DFT results

Within DFT-PBEsol, ordered In0.75Al0.25P0.5Sb0.5 in Amm2 is found to have a volume of 28.4 Å³ per atom.

BaOsF6 in R-3m (at 10 GPa) was studied in DFT-r2SCAN, where its volume equals 13.1 Å³ per atom.

Nb2Se5 in Pmmn was studied in HSE06+D3(BJ), where its volume equals 30.0 Å³ per atom.

CaSn2Te3 in P-3m1 was studied in PET-OMat-S (machine-learned potential), where its volume equals 33.2 Å³ per atom.

Within DFT-PBEsol, Ti3Co3NiPtAl2 in Cm is found to have a volume of 12.9 Å³ per atom.

Within DFT-PBEsol, Ti6NbAl5 in Cmmm (+2.4% biaxial strain in the (010) plane) is found to have a volume of 16.5 Å³ per atom.

Sn2OF2 in P4_2/nmc was studied in DFT-r2SCAN, where its volume equals 16.9 Å³ per atom. In experiments on Sn2OF2 (C2/m), the volume is 18.87 Å³/atom (diffraction).

Zr4Ti2WBi in Amm2 was studied in DFT-PBEsol, where its volume equals 20.1 Å³ per atom.

ZrIr8 in I4/mmm was studied in DFT-r2SCAN, where its volume equals 14.9 Å³ per atom.

Within SevenNet-l3i5 (machine-learned potential), sodium metaantimonate in Cmcm (+1% uniaxial strain along [010]) is found to have a volume of 12.0 Å³ per atom. When unstrained NaSbO3 (R-3) is measured, the volume is 12.92 Å³/atom (diffraction).

Within DFT (LDA), FeSi-type cobalt monosilicide (-1% uniaxial strain along [111]) is found to have a volume of 10.3 Å³ per atom.

UCo5Si3 in P4/mmm (+0.75% biaxial strain in the (001) plane) was studied in DFT-r2SCAN (remark: doubtful: the cell isn't fully relaxed), where its volume equals 12.9 Å³ per atom.

Within DFT-r2SCAN, MgMnMo2O8 in P2 (+1% biaxial strain in the (010) plane) is found to have a volume of 11.2 Å³ per atom.

Within DFT-r2SCAN, CsKCuBrCl6 in I-4m2 is found to have a volume of 29.7 Å³ per atom.

Within SevenNet-0+D3(BJ) (machine-learned potential), ordered Cs0.5K0.5ZnSb0.75P0.25 in Cm (+2.4% uniaxial strain along [001]) is found to have a volume of 31.0 Å³ per atom.

In3AuAl3Ge2 in P-62m (-2.4% biaxial strain in the (10-10) plane) was studied in DFT-PBEsol, where its volume equals 19.5 Å³ per atom.